[r2SCAN+D4] triclinic LiH2PO4 (P1): atomic volume = 9.5 Å³ per atom [experimental value: LiH2PO4 (Pna21): volume = 10.29 Å³/atom (diffraction)]
[r²SCAN] NaFe3O6 (R3): magnetic moment per atom = 0.30 Bohr magnetons per atom
[r²SCAN] cubic potassium thallium aluminum fluoride (KTl2AlF6) (Fm-3m): atomic volume = 16.2 Å³ per atom
[r2SCAN+U] cubic manganese oxide (MnO) (F-43m): enthalpy of formation = -1.97 eV per atom [experimental value: MnO (cubic, Fm-3m): formation enthalpy = -385 kJ/mol (298 K)]